Calculated properties

orthorhombic Dy7Eu4Ni4In9 in #65 / PBE+U / V/N 25 Å³ per atom
hexagonal Y2NF2Br in #187 / DFT-LDA / V/N 17 Å³ per atom
orthorhombic iron tetraboride in #58, -2.4% biaxial strain in the (100) plane / PET-MAD-S 1.6 (machine-learned potential) / V/N 7 Å³ per atom; vs measured: unstrained FeB4 (Pnnm): volume = 7.28 Å³/atom (diffraction)
trigonal SnSSe in #164 / DFT-LDA / V/N 23 Å³ per atom